Compound & Symmetry & Case & Theory & Remark & Result & experiment \\
\hline
NbSe$_{2}$ (niobium selenide) & P6$_{3}$/mmc, no. 194 & - & optB88-vdW & - & volume 23.1 Å^3/atom & volume = 21.44 Å³/atom (diffraction) \\
BaPd$_{2}$SbBi & Pmm2, no. 25 & - & DFT (PBE) & - & lattice constant a 4.869 angstrom; unit-cell edge length b 4.878 angstrom; unit cell dimension c 10.97 angstrom; density 8.681 g/cm3; mean NN distance 2.927 angstrom; shortest interatomic distance d$_{min}$ 2.714 angstrom & - \\
SbNbS$_{4}$ & P$\bar{6}$m2, no. 187 & I-on-S substitution (next to 3 Sb), substitution level 1/16 & MACE-MPA-0 (machine-learned potential) & doubtful: it includes the strain energy of another functional's geometry & ΔE$_{sub}$ -0.66 eV & - \\
ordered HgSe$_{0.5}$Te$_{0.5}$ & R3m, no. 160 & Cu-on-Hg substitution (next to 3 Se and 1 Te), substitution level 1/14 & DFT (PBEsol) & - & lattice constant a 4.413 angstrom; unit cell dimension c 21.89 angstrom; average bond length at the dopant site (4 nearest neighbors) 2.455 angstrom; relative variation of the volume per atom -3.180 % & - \\
wurtzite MgTe & P6$_{3}$mc, no. 186 & (10$\bar{1}$0) surface, 16.0-Å-thick slab & HSE06@PBE & - & VBM depth below vacuum 6.31 eV & - \\
ordered In$_{0.5}$Ga$_{0.5}$Sb & P3m1, no. 156 & (11$\bar{2}$0) surface, 8.9-Å-thick slab & hybrid DFT (HSE06) & - & calculated band gap E$_{g}$ 1.49 eV & bulk In0.5Ga0.5Sb (alloy, F-43m): band gap = 0.43 eV \\
Ti5Si3 & P63/mcm & neutral Si-on-Ti antisite (8-fold site), 32-atom cell, Si-rich & DFT (PBEsol) & - & formation enthalpy 0.10 eV & - \\
beta-GaS & P63/mmc & neutral Li interstitial, 32-atom cell, Ga-rich & DFT (LDA) & doubtful: it includes the strain energy of another functional's geometry & formation enthalpy -0.57 eV & - \\
ordered SnS$_{0.25}$Se$_{1.75}$ & Pm, no. 6 & neutral S-on-Sn antisite defect (site 3 of 4), supercell of 24 atoms & r²SCAN+D3(BJ) & - & mean radial shift ⟨Δr⟩ of the defect's first neighbours (negative if inward) -0.060 angstrom; maximum host-atom displacement Δr$_{max}$ 0.166 angstrom & - \\
Pt$_{3}$Au$_{2}$Ag intermetallic & Amm2, no. 38 & (010) surface, 4.2-Å-thick slab & DFT (PBEsol) & - & electron work function 5.12 eV & - \\
SnSi3C4 & P-43m & B substituting for C, 1 in 16 & TPSS & - & calculated largest energy gap near the Fermi level 0.865 eV; calculated energy of the lowest unoccupied state relative to the highest occupied state 0.000 eV & - \\
AcH$_{2}$ (actinium hydride) & Fm$\bar{3}$m, no. 225 & (111) surface, 6.7-Å-thick slab & MACE-MPA-0 (machine-learned potential) & - & E$_{surf}$ 0.55 J/m2 & - \\
GeC$_{5}$ & P3m1, no. 156 & (11$\bar{2}$0) surface, 5.5-Å-thick slab & rev-vdW-DF2 & - & VBM depth below vacuum 5.10 eV & - \\
ordered Zr$_{0.5}$Ti$_{0.5}$O$_{2}$ & Pmn2$_{1}$, no. 31 & (100) surface, 3.9-Å-thick slab & PBE+U & - & EA 3.01 eV & - \\
rhombohedral Sb$_{2}$Se$_{3}$ & - & - & DFT (LDA) & - & volume 25.6 Å^3/atom & Sb2Se3 (Pnma): volume = 27.09 Å³/atom (diffraction) \\
rock-salt GaN & Fm$\bar{3}$m, no. 225 & neutral Ga vacancy, supercell of 32 atoms & PBEsol+D3(BJ) & doubtful: the moment doesn't fit the electron count, so bands are partly filled on this k-mesh & net μ$_{spin}$ per cell 1.413 Bohr magnetons; maximum site-projected spin moment 0.049 Bohr magnetons & - \\
fluorite-type CoSi2 & Fm-3m & neutral Co vacancy, 24-atom cell, Si-rich & DFT (PBEsol) & - & formation enthalpy 0.93 eV & - \\
Bi3Se4 & R-3m & sheet, 1 layer & PBE+D3(BJ) & - & electron work function 4.51 eV & - \\
ordered Sn$_{0.5}$Ge$_{0.25}$Si$_{0.25}$O$_{2}$ & Cmm2, no. 35 & neutral O interstitial, 24-atom supercell, referenced to the pure elements & DFT (LDA) & - & formation enthalpy 2.48 eV & - \\
MoPt2-type VPt$_{2}$ & Immm, no. 71 & (001) surface, 8.4-Å-thick slab & DFT (PBE) & - & electron work function 5.16 eV & - \\
CaGe (calcium germanide) & Cmcm, no. 63 & (001) surface, 11.8-Å-thick slab & DFT (PBE) & - & electron work function 3.41 eV & - \\
MnZn2Te3 & Cm & I substituting for Te (next to 2 Mn and 2 Zn), 1 in 18 & MACE-MPA-0 (machine-learned potential) & - & ΔE$_{sub}$ -0.03 eV & - \\
ordered Mg$_{0.5}$Hg$_{0.5}$F$_{2}$ & Cmmm, no. 65 & neutral Hg-on-Mg antisite defect, in-plane biaxial strain of -0.8%, (100)-oriented ({110} in the tetragonal setting), supercell size 24 atoms, elemental reference states & DFT (PBE) & - & formation enthalpy 6.60 eV & - \\
6H-SiC & - & N-on-C substitution (site 3 of 3), substitution level 1/24 & hybrid DFT (HSE06) & - & calculated largest energy gap near the Fermi level 2.146 eV; calculated energy of the lowest unoccupied state relative to the highest occupied state 0.000 eV & undoped SiC (6H, P63mc): band gap = 3.02 eV \\